When FeMnVO₆ (P4₂nm) is calculated with PBE+U, the net magnetic moment μ is 0.2 μ_B/atom.
We ran PBE on FeCoGa₂ (Pmc2₁) and found that its net magnetic moment μ is 0.7 μ_B/atom.
We ran PBE on NiAs-type chromium monoantimonide (P6₃/mmc) (+2% strain applied along the [11-20] axis) and found that its net magnetic moment μ is 1.4 μ_B/atom.
When a 2D sheet of VSnS₄ (-0.75% equibiaxial in-plane strain) is calculated with PBEsol, the net magnetic moment μ is 0.1 μ_B/atom.
We ran PBE on Fe₂Co₄InSb (R-3m) (under +6.75% shear between [11-20] and [1-100]) and found that its net magnetic moment μ is 1.4 μ_B/atom.
We ran revPBE on PdNi3 (Cmmm) (-3.6% biaxial strain in the (100) plane) and found that its net magnetic moment μ is 0.6 μ_B/atom. In the lab, unstrained Ni0.75Pd0.25 (alloy, Fm-3m) shows a saturation moment per atom of 0.59 μB.
When calcite-type vanadium(III) borate (R-3c) is calculated with PBE+U, the net magnetic moment μ is 0.4 μ_B/atom. Experiment gives VBO3 (R-3c) a net moment of 0.362 μB/atom (from static magnetisation).
When Fe₆PtPd₅ (P4/mmm) is calculated with LDA, the net magnetic moment μ is 1.6 μ_B/atom.
When CdMnS₂ (I-42d) is calculated with PBE, the net magnetic moment μ is 0.0 μ_B/atom.
We ran PBE+U on RbScCo2F10 (Pmma) and found that its net magnetic moment μ is 0.0 μ_B/atom.
We ran PBEsol on Ta2CrAg2 (Fmmm) (at 7.5 GPa) and found that its net magnetic moment μ is 0.7 μ_B/atom.
We ran LDA (VWN) on FeCo (Pm-3m) and found that its net magnetic moment μ is 2.2 μ_B/atom. As measured, FeCo (Pm-3m) has a saturation moment per atom of 2.5 μB (ordered CsCl type, 298 K, atomically ordered, approximate value).